DFT results

Task: estimate the r²SCAN result for MoSb2O6 [Aea2, orthorhombic] (no spin).
Answer: theoretical energy band gap 1.90 eV

Task: estimate the HSE06 result for inverse spinel magnesium cobaltite [Imma, orthorhombic].
Answer: theoretical energy band gap 2.53 eV

Q: What does HSE06 give for Cs2Te3 (cesium telluride) [Immm, orthorhombic]?
A: The theoretical energy band gap is 1.28 eV.

Q: What does HSE06+D3 give for BaCd2Sb2 (barium cadmium antimonide) [Pnma, orthorhombic]?
A: The theoretical energy band gap is 0.69 eV.

Q: What does HSE06 give for Hg11ZnS12 (mercury zinc sulfide) [P1, triclinic]?
A: The theoretical energy band gap is 2.45 eV.

Q: What does HSE06 give for Ag2Cr3Hf4Si3O24 [Pnc2, orthorhombic]?
A: The theoretical energy band gap is 2.76 eV.

Task: estimate the HSE06 result for NaSbTeO6 [P321, trigonal].
Answer: theoretical energy band gap 3.40 eV

Q: What does r²SCAN give for ScTi6Sn4 intermetallic [R-3m, rhombohedral]?
A: The theoretical energy band gap is 0.00 eV.

Task: estimate the DD-RSH-CAM with spin-orbit coupling result for baddeleyite-type NbON [P21/c].
Answer: theoretical energy band gap 2.80 eV
Experiment gives NbON (P21/c) a band gap of 2.1 eV (film).

Q: What does r²SCAN give for MnFeAl4N6 [R3m]?
A: The theoretical energy band gap is 0.00 eV.

Q: What does HSE06 give for B-tantalum pentoxide?
A: The theoretical energy band gap is 4.73 eV.
In experiments on Ta2O5 (phase not stated), the band gap is 4.2 eV (300 K).

Q: What does HSE06 give for NaSiB6 [Imma, orthorhombic]?
A: The theoretical energy band gap is 2.69 eV.

Q: What does r²SCAN give for BaHo2PtO5 (barium holmium platinum oxide) [Pnma, orthorhombic] (remark: 4f levels left out)?
A: The theoretical energy band gap is 2.77 eV.

Q: What does HSE06 give for KTlRe2O8 (potassium thallium rhenium oxide) [P1, triclinic]?
A: The theoretical energy band gap is 4.60 eV.

Q: What does r2SCANh give for chalcopyrite InAlAs2 [I-42d]?
A: The theoretical energy band gap is 1.80 eV.

Q: What does HSE06 give for TlCu3S2 (thallium copper sulfide) [P-3m1, trigonal]?
A: The theoretical energy band gap is 1.73 eV.

Task: estimate the HSE06 result for NaBa2CoN2 [P42/mnm].
Answer: theoretical energy band gap 0.92 eV

Task: estimate the HSE06 result for RbTlCdS3 [Cc].
Answer: theoretical energy band gap 2.14 eV

Task: estimate the an optimally tuned hybrid with spin-orbit coupling result for VReN4H4 [Pmma].
Answer: theoretical energy band gap 1.88 eV

Task: estimate the r²SCAN result for cubic perovskite potassium bismuthate.
Answer: theoretical energy band gap 0.00 eV
Measurements on KBiO3 (phase not stated) find a band gap of 2.04 eV.

Q: What does HSE06 give for alpha-ZnP2O6 [C2/c]?
A: The theoretical energy band gap is 7.03 eV.

Task: estimate the r2SCAN+rVV10 result for AgZn2InTe4 (silver zinc indium telluride) [I-42m, tetragonal].
Answer: theoretical energy band gap 1.06 eV

Task: estimate the HSE06 result for Tl2Cd2O3 (thallium cadmium oxide) [P2_1/c, monoclinic].
Answer: theoretical energy band gap 0.91 eV

Task: estimate the HSE06 result for La2Zr2O5S2 [I4/mmm, tetragonal].
Answer: theoretical energy band gap 3.27 eV